ordered Hg0.5Zn0.5S (space group Cm, monoclinic) (+0.75% biaxial strain in the (010) plane) was studied in Stillinger-Weber (force field), where its ΔE vs. the undeformed cell equals 0.939 meV/atom and its average in-plane normal stress (+ tensile, − compressive) equals 0.895 GPa.
Within mBJ, magnesium selenate (space group Cmcm, orthorhombic) is found to have an orientationally averaged effective hole mass (harmonic average) of 2.540 m₀.
Within PBE+D3(BJ), Cd2MgS2Se (space group P3m1, trigonal) is found to have a calculated band gap Eg of 1.12 eV.
PdNiGe2 (space group Pmn21, orthorhombic) (+1.2% biaxial strain in the (001) plane) was studied in r²SCAN, where its calculated band gap Eg equals 0.00 eV.
Within PBE, Li2BiAsF12 (space group P-1) (+0.8% biaxial strain in the (001) plane) is found to have a volume of 14.4 Å³ per atom.
Fe3Ge (space group Pm-3m) was studied in r²SCAN, where its density of states within about 0.2 eV of the Fermi energy equals 0.394 states/eV per atom, its average vF equals 5.310 10⁵ m/s, its spin polarization ratio near the Fermi energy equals 6.73 % and its maximum site-projected spin moment equals 2.710 Bohr magnetons. Measurements on it find an ordered moment of 2.2 μB (for Fe, by magnetisation measurements).
Within PBE, KVH3 (space group Pm-3m, cubic) is found to have an a of 3.887 Å, a mass per unit volume of 2.631 g/cm³ and a mean nearest-neighbour distance of 2.104 Å.
omega-titanium was studied in CHGNet 0.3.0 (machine-learned potential), where its θD from elastic constants equals 118.4 K. In the lab, Ti (phase not stated) shows a Debye temperature of 420 K (mostly from low-temperature calorimetry).
Within PBEsol, HfSnO4 (space group P21/c, monoclinic) is found to have a mass per unit volume of 8.123 g/cm³, a mean nearest-neighbour distance of 2.065 Å, an a of 5.780 Å, a lattice parameter b of 4.790 Å, a unit-cell parameter c of 5.762 Å and a β (conventional cell) of 112.2 deg.
Within PBEsol, Ta2WC3 (space group C2/m, monoclinic) (-0.5% biaxial strain in the (001) plane) is found to have a density of states within about 0.4 eV of the Fermi energy of 0.359 states/eV per atom, a ΔE vs. the undeformed cell of 1.137 meV/atom and an average in-plane normal stress (+ tensile, − compressive) of -3.350 GPa.
Within PBE+D3(BJ), W2Mo2S7Se (space group P3m1) (-2% biaxial strain in the (0001) plane) is found to have a volume of 17.0 Å³ per atom.
Within PBEsol, Ta4MoC5 (space group C2/m) is found to have a volume of 10.8 Å³ per atom.